DFT results

UNiSn2 (P4/nmm, No. 129); r2SCAN (remark: not the ground state; doubtful); average volume per atom 22 Å³/atom
PbNb6S16 (Amm2, No. 38), at 1 GPa; HSE06; average volume per atom 22 Å³/atom
Sn2Ge5Se7 (R-3m, No. 166); WC (remark: doubtful: it includes the strain energy of another functional's geometry); E_f -0.3 eV atom⁻¹
ordered Hg0.5Zn0.5Se (R3m, No. 160); PBEsol; average volume per atom 26 Å³/atom
VMoFe2As4 (Pm, No. 6); PET-OMat-S (machine-learned potential); min. optical phonon freq. at Γ (imag. as negative) 102.5 cm-1
CoPtNi2Si4 (Amm2, No. 38), Amm2 order with 60% unlike pairs; PBEsol (remark: doubtful: it relaxed to a cell whose proportions differ from the given one's by over 8%); average volume per atom 12 Å³/atom
InB3NP3 (Pm, No. 6), at 6 GPa; r2SCAN; unit cell dimension a 5.544 Å; b-axis lattice constant 2.638 Å; c 7.322 Å; D_calc 4.166 g/cc; average nearest-neighbor distance 1.862 Å; min. N–1NN distance 1.485 Å
Cu2MnGeS4 (I-42m, No. 121); SCAN; calculated band-gap energy 0.7 eV; vs expt.: Cu2MnGeS4 (Pmn21): optical gap 2.21 eV (from a fit that takes the gap as direct, at an unstated temperature, by diffuse reflectance, on a powder)
MoPt4 (I4/m, No. 87); MN15-L; average DOS within approximately ±0.2 eV of the Fermi level 0.830 states/eV per atom
C4H9NO4Se (Pc, No. 7); RS-DDH; calculated band-gap energy 7.1 eV
In6N3PAs2 (P3m1, No. 156), P3m1 order with 17% unlike pairs; r2SCAN; E_f 0.0 eV atom⁻¹
C3H20N4Se10 (Fmm2, No. 42); PBEsol+D3(BJ) (remark: doubtful: it includes the strain energy of another functional's geometry); E_f -0.1 eV atom⁻¹
Ti4GaAlN2 (P-6m2, No. 187); optPBE-vdW; E_f -1.3 eV atom⁻¹
SrCd2As2 (P-3m1, No. 164), -0.8% uniaxial strain along [0001]; TPSS; E_strained − E_unstrained 0.355 meV/atom; uniaxial stress (tension positive) -0.533 GPa
MgZrZn (P4/nmm, No. 129); r2SCAN+rVV10; average volume per atom 19 Å³/atom
lead ferrotantalate (P4/mmm, No. 123), -3.6% biaxial strain in the (110) plane; r2SCAN (remark: not the ground state); net magnetic moment μ 0.5 μB per atom
CdZn4Se5 (I-4m2); r2SCAN; average volume per atom 24 Å³/atom
IrCoZn2 (P4/mmm, No. 123); PBEsol (remark: doubtful: it relaxed to a cell whose proportions differ from the given one's by over 8%); average DOS within approximately ±0.2 eV of the Fermi level 1.192 states/eV per atom; mean Fermi speed 2.724 10⁵ m/s; DOS spin polarization near E_F -64.07 %; largest atomic spin magnetic moment 0.874 Bohr magnetons
CaCuAs (P63/mmc); PBEsol; average DOS within approximately ±0.2 eV of the Fermi level 0.142 states/eV per atom
21H-carborundum (P3m1, No. 156), -2% biaxial strain in the (0001) plane; r2SCAN; m_e* 0.50 m_0; vs expt.: unstrained SiC (α, P63mc): electron mass 0.6 m_e (averaged effective mass)
CoNi4Cu2 (C2/m); LDA; net magnetic moment μ 0.5 μB per atom
TiFeN (P4/nmm, No. 129); PBEsol+DMFT; largest lasting magnetic moment of any d shell in the paramagnetic regime 1.551 Bohr magnetons; maximum short-time (τ = 0) d-shell moment 2.208 Bohr magnetons; mass enhancement factor 4.063
Fe5PtPdNi (Amm2, No. 38), -0.5% biaxial strain in the (001) plane; PBEsol; net magnetic moment μ 1.8 μB per atom
WRh7 (Fm-3m, No. 225); r2SCAN; average DOS within approximately ±0.2 eV of the Fermi level 0.891 states/eV per atom; arithmetic mean of the Voigt and Reuss shear moduli 167.6 GPa; Hill Young's modulus E_H 422.9 GPa; elastic stiffness coefficient c11 463.8 GPa; elastic stiffness coefficient c12 211.9 GPa; elastic stiffness coefficient c44 202.9 GPa